Relaxed structures from a DFT study of Fe on Ti's site in BaTiO3 (R3m)

They can include metastable forms and reference structures, such as a clean host or a free molecule. Learned potentials proposed many of the starting structures, and made any amorphous part.

A periodic cell (Ba12FeO36Ti11, charge +2, atomic moments summing to 3.7 μB), relaxed in r2SCAN with forces of up to 0.13 eV/Å left:
60
Lattice="-5.6797 6.5584 -4.6628 2.8399 8.198 4.6628 5.6797 6.5584 -4.6628" pbc="T T T"
Ba 0.015 13.123 -9.273
Ba 0.012 9.865 -6.954
O -2.851 9.844 -6.89
O 2.811 9.828 -6.899
O 1.299 12.351 -6.855
O -1.345 12.368 -6.833
O -0.041 14.625 -6.826
Ti 2.956 8.268 -5.791
Fe 0.042 13.083 -5.821
Ba 2.818 11.504 -4.653
O -0.034 11.601 -4.673
O 1.256 13.873 -4.695
O -2.864 6.538 -4.562
Ba 0.01 6.564 -4.643
O 4.218 9.011 -4.593
O -1.419 9.057 -4.578
O 1.356 9.057 -4.566
Ba -2.808 11.507 -4.616
O 4.189 13.953 -4.588
Ba -0.002 16.389 -4.642
O 2.785 16.352 -4.578
O 2.823 6.545 -4.547
Ti 0.002 9.719 -3.457
Ti 5.765 9.942 -3.528
Ti 2.968 14.836 -3.449
Ba 0.013 3.29 -2.311
O -1.459 5.74 -2.279
Ba -2.863 8.199 -2.285
O -0.028 8.223 -2.276
Ba 2.862 8.19 -2.282
O 7.017 10.625 -2.29
O 1.399 10.682 -2.269
O 4.203 10.666 -2.258
Ba -0.012 13.139 -2.316
O 2.799 13.091 -2.262
Ba 5.7 13.144 -2.294
O 4.205 15.561 -2.289
O 1.363 5.777 -2.224
O -1.466 10.687 -2.249
O -2.883 13.088 -2.23
O -1.436 15.598 -2.248
O 1.36 15.591 -2.246
Ti 2.838 11.466 -1.27
Ti 0.02 16.413 -1.215
Ti 0.066 6.562 -1.144
Ti -2.747 11.536 -1.148
Ba 0.014 9.859 0.048
O 1.352 2.485 0.095
O -0.033 4.922 0.069
O 1.362 7.384 0.055
O 4.183 7.414 0.105
O 2.806 9.825 0.089
O -1.463 12.286 0.061
O 1.373 12.324 0.086
O 4.266 12.317 0.081
O 7.048 12.317 0.107
Ti 2.884 8.241 1.142
Ti 0.123 13.14 1.137
Ti 5.648 13.083 1.071
O 1.369 9.046 2.429

A periodic cell (Ba12FeO36Ti11, atomic moments summing to 3.9 μB), relaxed in r2SCAN with forces of up to 0.13 eV/Å left:
60
Lattice="-5.6797 6.5584 -4.6628 2.8399 8.198 4.6628 5.6797 6.5584 -4.6628" pbc="T T T"
Ba 0.016 13.089 -9.271
Ba 0.021 9.84 -6.969
O -2.811 9.808 -6.918
O 2.837 9.77 -6.911
O 1.437 12.27 -6.941
O 1.44 17.229 -6.94
O -1.265 12.344 -6.834
Ti 2.954 8.229 -5.824
Fe 0.067 13.019 -5.797
Ba -2.798 11.452 -4.66
Ba 2.847 11.471 -4.653
O 1.31 13.834 -4.719
Ba 0.018 16.334 -4.667
O -2.835 6.506 -4.587
O 2.858 6.503 -4.563
O -1.398 8.977 -4.588
O 1.409 8.976 -4.591
O 4.251 9.013 -4.641
O 0.009 11.394 -4.554
O -1.441 13.937 -4.573
O 4.214 13.93 -4.586
O 2.811 16.331 -4.58
O 1.411 18.844 -4.569
Ti 0.016 9.732 -3.548
Ti 5.756 9.764 -3.484
Ti 2.964 14.794 -3.464
O 5.677 8.294 -2.353
O -1.366 5.721 -2.267
O 1.44 5.732 -2.256
Ba -2.829 8.146 -2.289
Ba 2.887 8.146 -2.307
O 0.018 8.185 -2.271
O 4.233 10.68 -2.267
Ba 0.021 13.081 -2.342
O 2.819 13.081 -2.265
Ba 5.71 13.088 -2.331
O 1.39 15.549 -2.275
O 4.23 15.521 -2.299
O -1.452 10.645 -2.242
O 1.459 10.628 -2.244
O -2.822 13.077 -2.235
O -1.388 15.574 -2.236
Ti 2.826 11.433 -1.262
Ti 0.023 6.46 -1.198
Ti -2.807 11.46 -1.231
Ti 0.017 16.364 -1.243
O 0.009 4.949 0.027
Ba 0.021 9.811 0.001
Ba 2.844 14.721 0.017
O 1.41 2.482 0.056
O 1.457 7.383 0.086
O 2.856 9.803 0.087
O -1.395 12.269 0.075
O 1.404 12.283 0.085
O 4.302 12.291 0.075
Ti 2.863 8.17 1.089
Ti 5.652 13.049 1.066
Ti 0.002 13.102 1.093
Ba 2.863 11.443 2.338
O 1.39 9.005 2.418

A periodic cell (Ba12FeO36Ti11, charge -1, atomic moments summing to 4.9 μB), relaxed in r2SCAN with forces of up to 0.11 eV/Å left:
60
Lattice="-5.6797 6.5584 -4.6628 2.8399 8.198 4.6628 5.6797 6.5584 -4.6628" pbc="T T T"
Ba -0.012 9.863 -6.983
O 1.437 12.29 -6.952
O -2.857 9.811 -6.905
O 2.826 9.815 -6.903
O 1.434 17.243 -6.909
Fe -0.014 13.108 -5.901
Ba 2.815 11.486 -4.657
O -2.846 6.544 -4.585
O 2.824 6.538 -4.583
Ba -0.009 6.555 -4.646
Ba 5.669 6.56 -4.634
O -1.415 9.023 -4.565
O 1.39 9.023 -4.564
O 4.261 9.047 -4.583
O -0.011 11.421 -4.552
O 1.451 13.976 -4.554
O 4.227 13.963 -4.566
O 2.832 16.391 -4.57
Ti -0.012 9.826 -3.557
Ti 2.825 14.763 -3.569
Ti 5.664 9.799 -3.548
Ba -0.016 3.292 -2.326
O 4.215 5.723 -2.292
Ba -2.867 8.192 -2.32
Ba 2.838 8.198 -2.314
O 5.662 8.25 -2.296
Ba -0.014 13.116 -2.344
Ba 5.663 13.114 -2.323
O -1.407 5.759 -2.243
O 1.382 5.76 -2.244
O -0.013 8.174 -2.225
O -1.457 10.671 -2.239
O 1.429 10.675 -2.231
O 4.219 10.692 -2.243
O -2.853 13.102 -2.23
O 2.826 13.108 -2.233
O -1.409 15.595 -2.233
O 1.388 15.606 -2.241
O 4.273 15.6 -2.234
Ti -0.016 6.533 -1.219
Ti -2.855 11.477 -1.237
Ti 2.83 11.493 -1.219
Ti -0.011 16.396 -1.238
Ti 5.666 16.398 -1.237
Ba 2.841 4.927 0.002
Ba -0.006 9.844 0.005
Ba 5.665 9.833 -0.007
O 1.387 2.49 0.075
O -0.015 4.924 0.082
O 1.426 7.399 0.102
O 4.204 7.41 0.108
O 2.826 9.824 0.099
O -1.408 12.309 0.074
O 1.384 12.316 0.089
O 4.261 12.307 0.087
O 7.061 12.304 0.072
Ti 2.827 8.195 1.095
Ti -0.04 13.133 1.105
Ti 5.697 13.134 1.11
O 1.383 9.036 2.433

A periodic cell (Ba12FeO36Ti11, charge -1, atomic moments summing to 4.9 μB), relaxed in r2SCAN:
60
Lattice="-5.6797 6.5584 -4.6628 2.8399 8.198 4.6628 5.6797 6.5584 -4.6628" pbc="T T T"
Ba 0.016 13.085 -9.304
Ba 0.015 9.826 -6.98
O -1.44 12.253 -6.961
O 1.462 12.259 -6.959
O -2.831 9.78 -6.915
O 2.853 9.782 -6.91
O 1.456 17.219 -6.923
Fe 0.03 13.021 -5.854
Ba -2.808 11.447 -4.663
Ba 2.852 11.446 -4.656
Ba 0.013 16.363 -4.67
O -2.826 6.513 -4.592
O 2.847 6.51 -4.584
O -4.265 9.024 -4.596
O -1.387 8.993 -4.579
O 1.419 8.997 -4.576
O 4.291 9.02 -4.591
O 0.017 11.403 -4.567
O -1.449 13.942 -4.562
O 1.473 13.942 -4.567
O 4.25 13.944 -4.579
O 2.853 16.362 -4.575
O 1.401 18.837 -4.595
Ti 2.855 14.735 -3.574
Ti 5.696 9.729 -3.516
Ti 0.028 9.758 -3.535
O -1.382 5.732 -2.257
O 1.405 5.733 -2.254
Ba -2.829 8.155 -2.322
O 0.014 8.175 -2.256
Ba 2.863 8.16 -2.313
O 5.692 8.237 -2.317
O 4.243 10.662 -2.256
Ba 0.018 13.08 -2.343
Ba 5.69 13.087 -2.328
O -1.439 10.646 -2.248
O 1.456 10.644 -2.246
O -2.827 13.071 -2.239
O 2.851 13.079 -2.247
O -1.387 15.565 -2.239
O 1.412 15.569 -2.246
O 4.296 15.571 -2.237
Ti 0.015 6.463 -1.196
Ti -2.821 11.447 -1.241
Ti 2.868 11.469 -1.219
Ti 0.02 16.368 -1.24
Ti 5.699 16.37 -1.241
O 0.011 4.933 0.049
Ba 0.024 9.81 -0.002
Ba 2.86 14.715 0.018
O 1.455 7.375 0.089
O 2.851 9.793 0.091
O -1.388 12.276 0.069
O 1.408 12.284 0.08
O 4.274 12.271 0.073
Ti 2.859 8.168 1.092
Ti -0.012 13.106 1.1
Ti 5.738 13.109 1.113
Ba 2.852 11.453 2.334
O 1.409 9.005 2.43

A periodic cell (Ba12FeO36Ti11, charge +1, atomic moments summing to 2.9 μB), relaxed in r2SCAN with forces of up to 0.14 eV/Å left:
60
Lattice="-5.6797 6.5584 -4.6628 2.8399 8.198 4.6628 5.6797 6.5584 -4.6628" pbc="T T T"
Ba 0 13.141 -9.241
O -2.857 9.823 -6.885
O 2.803 9.829 -6.911
Ba 0.005 9.883 -6.936
O -1.372 12.346 -6.851
O 1.298 12.348 -6.861
O -0.039 14.658 -6.849
Ti 2.944 8.269 -5.797
Fe 0.035 13.094 -5.824
O 1.275 13.881 -4.682
O -2.874 6.533 -4.562
O 2.811 6.545 -4.564
Ba 0.014 6.566 -4.643
O -1.429 9.035 -4.574
O 4.202 9.018 -4.617
O 1.358 9.052 -4.57
Ba -2.797 11.505 -4.636
Ba 2.797 11.52 -4.645
O -0.036 11.561 -4.642
O 4.19 13.954 -4.589
Ba 0.005 16.374 -4.649
O 2.791 16.367 -4.581
Ti -0.002 9.747 -3.487
Ti 5.77 9.93 -3.508
Ti 2.948 14.835 -3.467
Ba 0.027 3.291 -2.302
O -1.465 5.735 -2.284
Ba -2.872 8.194 -2.269
O -0.03 8.229 -2.278
Ba 2.884 8.177 -2.287
O 7.027 10.644 -2.296
O -1.465 10.69 -2.25
O 4.214 10.664 -2.253
Ba 0.017 13.123 -2.339
Ba 5.694 13.147 -2.294
O 4.192 15.559 -2.301
O 1.358 5.777 -2.228
O 1.419 10.673 -2.245
O -2.879 13.099 -2.235
O 2.815 13.086 -2.244
O -1.442 15.581 -2.245
O 1.358 15.585 -2.247
Ti 2.843 11.462 -1.259
Ti -2.745 11.543 -1.152
Ti 0.019 16.408 -1.212
Ti 0.07 6.574 -1.141
Ba 0.011 9.858 0.041
O 1.352 2.481 0.095
O -0.04 4.92 0.069
O 1.359 7.384 0.053
O 4.186 7.41 0.108
O 2.812 9.823 0.099
O -1.467 12.291 0.056
O 1.377 12.321 0.092
O 4.279 12.318 0.096
O 7.053 12.318 0.103
Ti 0.118 13.143 1.137
Ti 5.669 13.099 1.089
Ti 2.893 8.242 1.156
O 1.362 9.048 2.421

A periodic cell (Ba26FeO78Ti25, charge -2, atomic moments summing to 4 μB), relaxed in r2SCAN:
130
Lattice="-2.8399 11.4772 -4.6628 -8.5196 -1.6396 -9.3255 -5.6797 6.5584 9.3255" pbc="T T T"
Ba -11.354 9.845 -13.912
O -9.881 8.986 -11.62
O -9.927 4.126 -11.537
Fe -11.355 9.838 -10.428
Ba -8.546 8.21 -9.282
O -8.515 3.337 -9.239
O -9.962 5.753 -9.198
O -11.368 8.13 -9.155
O -12.835 10.703 -9.168
O -9.887 10.715 -9.169
O -7.114 10.685 -9.188
O -14.208 13.11 -9.185
Ti -11.334 6.574 -8.168
Ti -8.537 11.499 -8.173
Ti -8.513 1.568 -8.138
O -8.518 0.12 -6.961
Ba -8.52 4.93 -6.952
O -9.968 2.505 -6.865
O -7.071 2.511 -6.873
O -5.678 4.915 -6.857
O -9.929 7.384 -6.856
O -7.124 7.393 -6.871
Ba -11.346 9.848 -6.947
O -8.522 9.82 -6.869
Ba -5.687 9.853 -6.938
O -12.762 12.312 -6.863
O -9.948 12.317 -6.857
O -11.369 4.892 -6.836
O -12.815 7.395 -6.845
Ti -11.351 3.281 -5.852
Ti -5.683 3.285 -5.856
Ti -8.473 8.234 -5.832
Ti -11.405 13.145 -5.829
Ba -8.515 1.638 -4.612
Ba -11.346 6.569 -4.615
Ba -5.685 6.572 -4.611
O -7.137 9.005 -4.57
O -4.297 9.022 -4.552
Ba -14.2 11.497 -4.598
Ba -8.52 11.48 -4.621
O -5.7 11.466 -4.555
O -15.595 13.943 -4.552
O -12.746 13.925 -4.569
O -5.674 1.65 -4.538
O -9.916 4.109 -4.517
O -7.122 4.117 -4.527
O -4.238 4.13 -4.525
O -8.522 6.52 -4.525
O -12.766 9.034 -4.526
O -9.976 9.033 -4.531
O -11.354 11.443 -4.53
O -9.899 13.955 -4.515
Ti -8.517 4.927 -3.519
Ti -2.838 4.925 -3.527
Ti -11.365 9.839 -3.526
Ti -5.608 9.883 -3.484
Ti -14.274 14.771 -3.46
Ba -11.36 3.289 -2.263
Ba -5.689 3.284 -2.28
Ba -14.197 8.208 -2.268
Ba -8.517 8.204 -2.297
Ba -2.832 8.217 -2.267
O -4.334 10.617 -2.301
Ba -11.379 13.122 -2.289
Ba -5.644 13.109 -2.277
O -4.23 0.86 -2.194
O -8.513 3.254 -2.203
O -2.847 3.275 -2.201
O -7.078 5.747 -2.185
O -12.756 5.76 -2.188
O -9.955 5.757 -2.201
O -4.283 5.759 -2.189
O -11.35 8.176 -2.199
O -5.699 8.159 -2.202
O -12.794 10.672 -2.211
O -9.925 10.679 -2.191
O -7.145 10.673 -2.2
O -14.185 13.101 -2.214
O -8.516 13.096 -2.187
O -12.738 15.599 -2.197
Ti -2.831 1.651 -1.192
Ti -11.362 6.554 -1.189
Ti -5.661 6.57 -1.186
Ti -14.205 11.427 -1.164
Ti -8.52 11.487 -1.201
Ba -8.531 4.914 0.048
Ba -11.371 9.844 0.047
Ba -5.651 9.85 0.036
Ba -8.522 14.765 0.048
O -1.407 2.501 0.103
O -11.34 4.904 0.113
O -5.68 4.891 0.149
Ba -2.826 4.927 0.055
O -12.785 7.415 0.103
O -9.916 7.4 0.146
O -7.126 7.401 0.146
O -4.253 7.378 0.135
O -8.518 9.819 0.143
O -12.753 12.335 0.13
O -9.965 12.32 0.14
O -7.089 12.314 0.136
O -11.361 14.749 0.14
O -4.275 2.482 0.151
Ti -5.674 3.286 1.139
Ti -8.521 8.205 1.131
Ti -11.367 13.124 1.132
Ti -5.679 13.126 1.138
Ba -11.387 6.549 2.391
Ba -5.673 6.563 2.377
Ba -8.525 11.487 2.381
O -7.119 4.124 2.483
O -4.235 4.114 2.48
O -8.519 6.545 2.474
O -9.963 9.044 2.471
O -7.081 9.04 2.476
O -5.686 11.459 2.475
O -9.921 13.959 2.462
O -7.136 13.957 2.472
O -8.526 16.382 2.478
Ti -8.53 4.929 3.474
Ti -5.678 9.848 3.467
Ti -8.525 14.761 3.465
Ba -8.526 8.207 4.715
O -7.073 5.767 4.812
O -4.289 5.764 4.815
O -5.683 8.183 4.81
O -7.127 10.682 4.803
O -8.528 13.106 4.804
Ti -5.679 6.568 5.799
O -7.119 7.405 7.138

A periodic cell (Ba26FeO78Ti25, atomic moments summing to 3.9 μB), relaxed in r2SCAN with forces of up to 0.13 eV/Å left:
130
Lattice="-2.8399 11.4772 -4.6628 -8.5196 -1.6396 -9.3255 -5.6797 6.5584 9.3255" pbc="T T T"
Ba -11.331 9.823 -13.904
O -9.903 4.105 -11.542
O -9.948 9.05 -11.522
Fe -11.276 9.845 -10.471
Ba -8.514 8.197 -9.303
O -10.007 10.614 -9.315
O -8.501 3.286 -9.235
O -9.946 5.736 -9.196
O -12.78 10.686 -9.199
O -7.129 10.66 -9.199
O -14.179 13.096 -9.199
O -11.345 8.123 -9.149
Ti -8.478 1.583 -8.177
Ti -11.343 6.533 -8.207
Ti -8.41 11.52 -8.134
O -8.503 0.112 -6.96
Ba -8.498 4.902 -6.974
Ba -11.339 9.833 -6.98
Ba -5.65 9.829 -6.96
O -9.956 2.494 -6.885
O -7.05 2.497 -6.892
O -11.351 4.892 -6.855
O -5.652 4.899 -6.866
O -12.793 7.38 -6.85
O -9.896 7.372 -6.855
O -7.107 7.391 -6.865
O -8.526 9.803 -6.888
O -12.737 12.313 -6.865
O -9.952 12.289 -6.889
Ti -11.337 3.266 -5.886
Ti -5.654 3.288 -5.891
Ti -8.522 8.175 -5.895
Ti -11.34 13.111 -5.887
Ba -8.489 1.621 -4.645
Ba -11.344 6.55 -4.621
Ba -5.655 6.55 -4.631
Ba -14.175 11.476 -4.622
Ba -8.506 11.477 -4.625
O -5.678 1.588 -4.536
O -9.892 4.113 -4.535
O -7.1 4.11 -4.537
O -4.222 4.11 -4.534
O -8.496 6.535 -4.535
O -12.731 9.029 -4.537
O -9.935 9.026 -4.539
O -7.054 9.034 -4.54
O -4.265 9.036 -4.514
O -11.333 11.448 -4.541
O -5.665 11.444 -4.523
O -15.574 13.944 -4.535
O -12.779 13.948 -4.537
O -9.891 13.94 -4.54
Ti -8.5 4.914 -3.554
Ti -2.816 4.932 -3.554
Ti -11.339 9.832 -3.556
Ti -5.704 9.808 -3.564
Ti -14.169 14.739 -3.538
Ba -11.338 3.281 -2.293
Ba -5.657 3.288 -2.297
Ba -14.169 8.198 -2.294
Ba -8.505 8.187 -2.289
Ba -2.807 8.226 -2.28
Ba -11.344 13.106 -2.298
Ba -5.624 13.101 -2.285
O -4.272 0.792 -2.25
O -8.493 3.249 -2.204
O -2.839 3.229 -2.206
O -12.741 5.748 -2.196
O -9.94 5.745 -2.202
O -7.046 5.762 -2.202
O -4.262 5.756 -2.204
O -11.332 8.167 -2.211
O -5.649 8.196 -2.204
O -12.775 10.67 -2.215
O -9.876 10.668 -2.206
O -7.072 10.664 -2.202
O -14.181 13.097 -2.207
O -8.491 13.081 -2.206
O -12.731 15.583 -2.204
O -4.094 10.75 -2.127
Ti -2.763 1.668 -1.175
Ti -11.343 6.554 -1.214
Ti -5.647 6.563 -1.212
Ti -14.183 11.436 -1.198
Ti -8.489 11.476 -1.214
Ba -8.498 4.919 0.032
Ba -2.81 4.915 0.035
Ba -11.34 9.834 0.027
Ba -5.63 9.846 0.032
Ba -8.496 14.751 0.03
O -4.266 2.455 0.119
O -1.411 2.468 0.071
O -11.336 4.888 0.136
O -5.659 4.882 0.123
O -12.778 7.405 0.097
O -9.895 7.392 0.13
O -7.103 7.391 0.129
O -4.231 7.37 0.127
O -8.494 9.809 0.127
O -12.726 12.316 0.128
O -9.937 12.311 0.124
O -7.052 12.308 0.125
O -11.337 14.732 0.13
Ti -5.651 3.27 1.109
Ti -8.496 8.196 1.112
Ti -11.338 13.116 1.109
Ti -5.65 13.117 1.111
Ba -11.35 6.546 2.382
Ba -5.663 6.551 2.365
Ba -8.495 11.478 2.361
O -7.104 4.105 2.458
O -4.219 4.104 2.456
O -8.499 6.527 2.464
O -9.941 9.032 2.462
O -7.057 9.031 2.462
O -5.658 11.453 2.457
O -9.894 13.957 2.466
O -7.103 13.952 2.458
O -8.503 16.372 2.469
Ti -8.493 4.909 3.441
Ti -5.659 9.835 3.443
Ti -8.492 14.758 3.448
Ba -8.489 8.206 4.695
O -4.273 5.749 4.799
O -7.064 5.751 4.799
O -5.666 8.168 4.803
O -7.107 10.672 4.794
O -8.502 13.091 4.79
Ti -5.656 6.55 5.782
O -7.127 7.383 7.132

A periodic cell (Ba26FeO78Ti25, charge +2, atomic moments summing to 3.7 μB), relaxed in r2SCAN with forces of up to 0.14 eV/Å left:
130
Lattice="-2.8399 11.4772 -4.6628 -8.5196 -1.6396 -9.3255 -5.6797 6.5584 9.3255" pbc="T T T"
Ba -11.317 9.826 -13.931
O -9.898 4.12 -11.543
O -10.016 9.068 -11.487
Fe -11.28 9.798 -10.469
Ba -8.498 8.208 -9.308
O -11.353 8.311 -9.307
O -10.047 10.59 -9.323
O -8.506 3.251 -9.215
O -9.953 5.782 -9.21
O -12.814 10.693 -9.197
O -7.131 10.665 -9.212
O -14.187 13.131 -9.237
Ti -8.444 1.724 -8.216
Ti -11.335 6.439 -8.131
Ti -8.368 11.542 -8.108
Ba -8.486 4.927 -6.965
Ba -11.358 9.849 -6.975
Ba -5.635 9.832 -6.974
O -7.105 2.439 -6.897
O -9.946 2.468 -6.886
O -11.337 4.942 -6.927
O -5.678 4.871 -6.877
O -12.778 7.412 -6.896
O -9.92 7.415 -6.912
O -7.122 7.401 -6.882
O -8.532 9.819 -6.91
O -12.743 12.326 -6.885
O -9.953 12.295 -6.904
O -8.515 -0.146 -6.793
Ti -11.339 3.208 -5.853
Ti -5.632 3.29 -5.875
Ti -8.518 8.195 -5.911
Ti -11.329 13.113 -5.918
Ba -5.66 6.556 -4.651
Ba -14.18 11.474 -4.65
Ba -8.498 1.625 -4.628
O -5.696 1.584 -4.555
O -9.903 4.127 -4.567
O -7.114 4.114 -4.555
O -4.236 4.099 -4.555
O -8.51 6.544 -4.565
Ba -11.346 6.569 -4.632
O -12.734 9.042 -4.551
O -9.941 9.038 -4.556
O -7.063 9.041 -4.566
O -11.337 11.461 -4.555
Ba -8.498 11.489 -4.631
O -12.775 13.955 -4.562
O -9.891 13.959 -4.561
O -4.268 9.04 -4.535
O -5.658 11.452 -4.533
O -15.564 13.955 -4.535
Ti -8.505 4.915 -3.578
Ti -2.809 4.94 -3.564
Ti -11.332 9.845 -3.576
Ti -5.702 9.803 -3.582
Ti -14.115 14.737 -3.591
O -4.265 0.798 -2.263
Ba -11.344 3.289 -2.317
Ba -5.653 3.296 -2.308
Ba -14.158 8.21 -2.323
Ba -8.511 8.199 -2.307
Ba -2.812 8.214 -2.303
Ba -11.321 13.12 -2.314
Ba -5.645 13.1 -2.285
O -2.822 3.237 -2.2
O -8.497 3.259 -2.227
O -12.739 5.758 -2.211
O -9.949 5.757 -2.22
O -7.049 5.776 -2.228
O -4.265 5.764 -2.218
O -11.343 8.175 -2.212
O -5.654 8.207 -2.225
O -12.788 10.69 -2.217
O -9.885 10.679 -2.224
O -7.088 10.674 -2.219
O -14.179 13.114 -2.225
O -8.493 13.099 -2.22
O -12.751 15.587 -2.222
O -4.133 10.728 -2.135
Ti -14.166 11.509 -1.251
Ti -2.715 1.687 -1.151
Ti -11.332 6.559 -1.229
Ti -5.662 6.563 -1.239
Ti -8.492 11.48 -1.233
Ba -8.49 4.932 0.01
Ba -2.823 4.919 0.016
Ba -11.316 9.848 0.012
Ba -5.657 9.853 0.029
Ba -8.508 14.759 0.023
O -4.267 2.471 0.113
O -1.403 2.451 0.11
O -11.339 4.892 0.129
O -5.649 4.909 0.109
O -12.807 7.394 0.135
O -9.9 7.397 0.118
O -7.103 7.399 0.111
O -4.206 7.436 0.108
O -8.501 9.818 0.115
O -12.746 12.312 0.111
O -9.952 12.316 0.112
O -7.068 12.327 0.113
O -11.345 14.731 0.113
Ti -5.658 3.274 1.088
Ti -8.496 8.198 1.092
Ti -11.34 13.128 1.087
Ti -5.668 13.104 1.111
Ba -8.503 11.484 2.347
O -7.111 4.119 2.444
O -4.207 4.132 2.443
Ba -11.338 6.548 2.373
O -8.505 6.534 2.449
Ba -5.674 6.559 2.357
O -7.057 9.041 2.448
O -5.671 11.465 2.444
O -7.105 13.962 2.444
O -8.499 16.375 2.449
O -9.963 9.029 2.453
O -9.899 13.954 2.451
Ti -8.495 4.925 3.427
Ti -5.659 9.84 3.426
Ti -8.493 14.768 3.431
Ba -8.477 8.211 4.687
O -7.058 5.76 4.782
O -4.258 5.767 4.763
O -5.657 8.178 4.779
O -7.111 10.676 4.782
O -8.507 13.085 4.777
Ti -5.646 6.561 5.762
O -7.113 7.394 7.123

A periodic cell (Ba26FeO78Ti25, charge -1, atomic moments summing to 4.9 μB), relaxed in r2SCAN with forces of up to 0.12 eV/Å left:
130
Lattice="-2.8399 11.4772 -4.6628 -8.5196 -1.6396 -9.3255 -5.6797 6.5584 9.3255" pbc="T T T"
Ba -11.364 9.845 -13.931
O -9.911 9.005 -11.595
O -9.93 4.118 -11.536
Fe -11.366 9.841 -10.515
Ba -8.543 8.21 -9.305
O -8.526 3.275 -9.208
O -9.971 5.754 -9.199
O -11.369 8.161 -9.197
O -12.83 10.689 -9.198
O -9.904 10.691 -9.199
O -7.123 10.683 -9.199
O -14.213 13.106 -9.199
Ti -8.529 1.597 -8.189
Ti -11.361 6.566 -8.208
Ti -8.529 11.489 -8.21
Ba -8.527 4.921 -6.968
Ba -11.36 9.847 -6.979
Ba -5.688 9.846 -6.958
O -8.526 0.05 -6.932
O -9.978 2.491 -6.869
O -7.073 2.493 -6.872
O -11.371 4.901 -6.862
O -5.684 4.908 -6.868
O -12.812 7.401 -6.867
O -9.92 7.399 -6.865
O -7.128 7.398 -6.875
O -8.524 9.821 -6.874
O -12.767 12.318 -6.872
O -9.971 12.321 -6.864
Ti -11.367 3.284 -5.877
Ti -5.686 3.288 -5.881
Ti -8.506 8.215 -5.871
Ti -11.386 13.132 -5.869
Ba -8.524 1.629 -4.64
Ba -11.36 6.566 -4.635
Ba -5.689 6.574 -4.63
O -4.291 9.03 -4.557
Ba -14.204 11.495 -4.626
Ba -8.524 11.48 -4.634
O -5.696 11.464 -4.557
O -15.604 13.949 -4.557
O -5.681 1.63 -4.539
O -9.922 4.116 -4.535
O -7.129 4.118 -4.536
O -4.243 4.126 -4.537
O -8.525 6.533 -4.538
O -12.765 9.038 -4.54
O -9.973 9.038 -4.541
O -7.097 9.03 -4.548
O -11.366 11.453 -4.54
O -12.794 13.949 -4.546
O -9.918 13.959 -4.534
Ti -11.368 9.841 -3.551
Ti -8.527 4.922 -3.548
Ti -2.847 4.929 -3.548
Ti -5.644 9.869 -3.529
Ti -14.25 14.78 -3.523
Ba -11.364 3.287 -2.291
Ba -5.687 3.283 -2.298
Ba -14.206 8.208 -2.294
Ba -8.52 8.206 -2.308
Ba -2.844 8.225 -2.291
O -4.304 10.644 -2.269
Ba -11.38 13.126 -2.307
Ba -5.668 13.112 -2.294
O -4.242 0.846 -2.208
O -8.526 3.261 -2.209
O -2.85 3.264 -2.21
O -12.763 5.761 -2.207
O -9.968 5.761 -2.21
O -7.082 5.752 -2.202
O -4.29 5.758 -2.203
O -11.361 8.179 -2.213
O -5.694 8.165 -2.207
O -12.808 10.67 -2.211
O -9.931 10.68 -2.206
O -7.147 10.68 -2.209
O -14.202 13.082 -2.205
O -8.53 13.102 -2.205
O -12.749 15.601 -2.208
Ti -2.844 1.646 -1.218
Ti -11.369 6.563 -1.217
Ti -5.684 6.563 -1.214
Ti -14.208 11.458 -1.206
Ti -8.53 11.485 -1.22
Ba -8.532 4.921 0.033
Ba -2.839 4.922 0.035
Ba -11.376 9.842 0.031
Ba -5.674 9.852 0.019
Ba -8.529 14.765 0.032
O -4.288 2.48 0.131
O -1.411 2.485 0.106
O -11.357 4.903 0.108
O -5.687 4.898 0.131
O -12.801 7.405 0.106
O -9.923 7.401 0.127
O -7.13 7.4 0.128
O -4.246 7.394 0.131
O -8.528 9.821 0.126
O -12.762 12.323 0.125
O -9.973 12.319 0.125
O -7.092 12.32 0.125
O -11.368 14.743 0.125
Ti -5.685 3.283 1.117
Ti -8.528 8.204 1.111
Ti -11.369 13.126 1.111
Ti -5.688 13.125 1.112
Ba -11.383 6.556 2.368
Ba -5.685 6.567 2.363
Ba -8.528 11.488 2.362
O -7.126 4.124 2.463
O -4.244 4.12 2.462
O -8.525 6.545 2.459
O -9.966 9.043 2.457
O -7.083 9.043 2.458
O -5.689 11.461 2.458
O -9.924 13.959 2.451
O -7.134 13.956 2.455
O -8.527 16.381 2.457
Ti -8.53 4.928 3.447
Ti -5.685 9.848 3.444
Ti -8.528 14.765 3.444
Ba -8.526 8.209 4.695
O -7.08 5.765 4.792
O -4.292 5.763 4.793
O -5.687 8.182 4.79
O -7.131 10.681 4.788
O -8.529 13.102 4.79
Ti -5.686 6.567 5.78
O -7.128 7.401 7.12
